Crystal, Space group, measured, Theory, Formation energy [eV/atom]
Ag2MoO4, Fd-3m, formation enthalpy = -840.9 kJ/mol, BLYP, -1.33
CdI2-type CoBr2, -, "formation enthalpy = -220.9 kJ/mol (C6, 298 K)", DFT-PBE, -0.31
BaFeF4, "Cmc2_1, #36", -, BLYP, -3.05
CaMg2Bi2, "P-3m1, #164", -, r2SCAN+D3, -0.71